Simulation summary

Formula	Space group	observed	Method	Remark	Mean atomic volume [A^3/atom]
HgIn2S4	Fd-3m	volume 22.57 Å³/atom (diffraction)	DFT-r2SCAN	-	23.4
BIBO (BIBO)	-	volume 11.13 Å³/atom (diffraction)	DFT-PBE	it relaxed far from the starting structure	12.4
foordite tin niobate	-	volume 12.87 Å³/atom (diffraction)	DFT-HSE06	-	13.0
D023 hafnium trialuminide	-	-	r²SCAN+rVV10	-	16.8